Computed values

crystal & symmetry & method & E_form [eV/atom] & experiment \\
\hline
Cr3Si-type Mo3Al & - & PBE0 & -0.26 & - \\
spinel Na2WO4 & - & r2SCAN0 & -2.29 & formation enthalpy = -1542 kJ/mol (298 K, Kubaschewski's thermochemical tables) \\
BaFe2Se3 & Pnma & r2SCAN & -1.10 & - \\
Hg3Se2Br2 & C2/m & vdW-DF-cx & -0.33 & - \\
hexagonal Pd2Ge & - & OFR2 & -0.53 & - \\
AlB2-type ErSi2 & - & revTPSS & -0.62 & - \\
Ca2Ge & Pnma & revPBE & -0.59 & - \\
monoclinic GeP & C2/m & r2SCAN-L & -0.03 & formation enthalpy = -21 kJ/mol, or -0.11 eV/atom (298.15 K) \\
orthorhombic Rb1 Sb1 & P212121 & revPBE & -0.43 & formation enthalpy = -100 kJ/mol (298.15 K, National Bureau of Standards selected value) \\
AlB2-type ZrB2 & P6/mmm & rVV10 & -0.94 & formation enthalpy = -78 kcal/mol (C32, 298 K) \\
monoclinic As1 Na1 S2 & P21/c & rev-vdW-DF2 & -0.65 & - \\
L12 CrPt3 & Pm-3m & PBE+D3 & -0.24 & - \\
rhombohedral Bi2Te3 & R-3m & r2SCAN+rVV10, corrected for spin-orbit coupling & -0.19 & formation enthalpy = -77.4 kJ/mol, or -0.16 eV/atom (298 K) \\
α-Dy2S3 & - & RPBE & -1.98 & - \\
HfRh & Pm-3m & r2SCAN+rVV10 & -0.88 & formation enthalpy = -191.6 kJ/mol, or -0.9929 eV/atom (experimental value quoted from Topor and Kleppa) \\
triclinic O7 V4 & P-1 & HSE06+D3 & -2.63 & formation enthalpy = -635 kcal/mol, or -2.5 eV/atom (298 K) \\
Ba(N3)2 & P21/m & r2SCAN+D4 & -0.28 & formation enthalpy = -5.3 kcal/mol \\
orthorhombic O21 Se6 Sr4 V2 & Fdd2 & r2SCAN & -1.93 & - \\
1:2 ordered perovskite Ba3MgTa2O9 & - & PBEsol & -3.11 & - \\
monoclinic Al1 O8 Te2 V1 & P21/c & BEEF-vdW & -1.83 & - \\
cubic Mg1 O1 & Fm-3m & r2SCAN & -2.97 & formation enthalpy = -601.2 kJ/mol (from enthalpy of combustion of the metal) \\
orthorhombic S3 Th2 & Pnma & rVV10 & -2.04 & formation enthalpy = -258.6 kcal/mol (298 K, solution calorimetry) \\
pyrochlore Y2Ti2O7 & Fd-3m & revPBE+D3 & -3.30 & formation enthalpy = -3874 kJ/mol (298 K) \\
auricupride (Cu3Au) & - & optB88-vdW & -0.04 & formation enthalpy = -28.45 kJ/mol (quoted from Orr) \\
hexagonal FeGe & P6/mmm & PBE & -0.13 & - \\
B2 LaMg & Pm-3m & r2SCAN & -0.12 & formation enthalpy = -24.3 kJ/mol (298 K) \\
3C-SiC & F-43m & PBE & -0.20 & formation enthalpy = -65.3 kJ/mol (β, cubic, 298 K) \\
Mo2N & I41/amd & optB88-vdW & -0.39 & formation enthalpy = -81.9 kJ/mol (at 298 K, by combustion calorimetry) \\
A15 V3Ga & Pm-3n & vdW-DF3-opt2 & -0.17 & - \\
Ni3TeO6 & R3 & r2SCAN+rVV10, corrected for spin-orbit coupling & -1.22 & formation enthalpy = -1265 kJ/mol (powder, 298 K, transpiration vapour pressure) \\
orthorhombic Ag1 I2 O8 V1 & Pccn & PBE+D3 & -0.86 & - \\
rhombohedral H3 In1 O3 & R-3 & B3LYP & -1.29 & H3 In1 O3 (Im-3): formation enthalpy = -895 kJ/mol, or -1.33 eV/atom (298 K) \\